Computed values

Formula & Space group & System & Method & Remark & Result & experiment \\
\hline
hexagonal CdAl & No. 187 & (3,3) superlattice & DFT (PBEsol) & - & D$_{calc}$ 6.100 g/cm^3; average nearest-neighbor distance ⟨d$_{NN}$⟩ 2.897 Å; lattice parameter a 2.899 Å; lattice parameter c 15.64 Å; average nearest-neighbor distance around Cd (CN = 12) 3.067 Å; average nearest-neighbor distance around Al (CN = 12) 2.932 Å & - \\
orthorhombic Zn$_2$Pt$_2$Rh$_2$NbTa & No. 21 & - & SevenNet-l3i5 (machine-learned potential) & - & B$_0$ 202 GPa & - \\
orthorhombic HgCu$_2$GeS$_2$Te$_2$ & No. 42 & +1.6% (010) biaxial strain & HSE06 hybrid DFT & doubtful & calculated minimum direct energy gap 0.607 eV & - \\
delafossite CuGaO2 & R-3m & -0.5% biaxial strain in the (10-10) plane & HSE06 hybrid DFT & - & wavenumber of the lowest-lying optical phonon at the Brillouin zone centre (negative if imaginary) 129.4 cm-1 & - \\
CsLiSnBr4Cl2 & C2 & -3% biaxial strain in the (001) plane & HSE06 hybrid DFT & - & calculated band gap E$_g$ 3.43 eV & - \\
monoclinic Sn$_2$ZrSe$_6$ & No. 12 & - & DFT-LDA & - & density of states within about 0.2 eV of the Fermi energy 0.209 states/eV per atom & - \\
orthorhombic MgCa$_2$AsSb & No. 36 & pressure: 6 GPa & DFT (PBEsol) & doubtful & mean high-frequency relative permittivity 11.06; zero-frequency electronic refractive index (directional average) 3.325 & - \\
CS2 & Cmce & at 1.5 GPa & PET-OMAD-S+D3(BJ) (machine-learned potential) & doubtful: it relaxed to a cell whose proportions differ from the given one's by over 8%; without LO-TO splitting & highest phonon wavenumber at q = 0 (without LO–TO splitting) 1551 cm-1 & CS2 (Cmce) at ambient pressure: highest zone-centre phonon = 1530 cm⁻¹ (ATR infrared) \\
InAsO4 & Cmcm & - & r2SCAN meta-GGA & without LO-TO splitting & highest phonon wavenumber at q = 0 (without LO–TO splitting) 905 cm-1 & - \\
MoTa3 & Immm & at 8 GPa & MS0 & - & density of states within about 0.2 eV of the Fermi energy 0.869 states/eV per atom; average Fermi velocity 5.177 10⁵ m/s & - \\
Hf3TiSe5Te3 & P3m1 & - & HSE06 hybrid DFT & - & calculated band gap E$_g$ 0.00 eV & - \\
trigonal MoNaCsCl$_6$ & No. 149 & -2.4% (0001) biaxial strain & r2SCAN meta-GGA & - & highest spin moment of any atom 1.518 μ_B; strain energy 2.552 meV/atom; average in-plane stress (tensile positive) -0.514 GPa & - \\